{"compound": "Mo2NbZrS8", "space_group": "#187", "method": "rev-vdW-DF2", "V/N [Å3/atom]": 19.2}
{"compound": "Be4Zn2Se5Te", "space_group": "P3m1", "method": "DFT (PBEsol)", "calculated smallest direct gap [eV]": 1.885}
{"compound": "L10 PdNi", "method": "r2SCAN meta-GGA", "lowest ω_opt(Γ) (< 0 if imaginary) [cm-1]": 187.5}
{"compound": "C6H14O5", "space_group": "C2", "system": "at 4.5 GPa", "method": "rVV10", "V/N [Å3/atom]": 6.6, "lab value": "C6H14O5 (C2) at ambient pressure: volume = 7.92 Å³/atom (296 K, diffraction)"}
{"compound": "Cs4CdSc2Cl12", "space_group": "R-3m", "method": "r2SCAN meta-GGA", "remark": "doubtful", "reciprocal of the direction-averaged inverse hole effective mass [m_e]": 1.868}
{"compound": "ZrSc4O", "space_group": "#15", "method": "DFT-LDA", "density of states within about 0.4 eV of the Fermi energy [states/eV per atom]": 1.188}
{"compound": "AlZn2Ba4", "space_group": "#166", "method": "r2SCAN+SOC", "remark": "doubtful: it includes the strain energy of another functional's geometry", "formation enthalpy [eV per atom]": -0.11}
{"compound": "InTa4MgC2", "space_group": "#187", "method": "DFT (PBEsol)", "V/N [Å3/atom]": 15.4}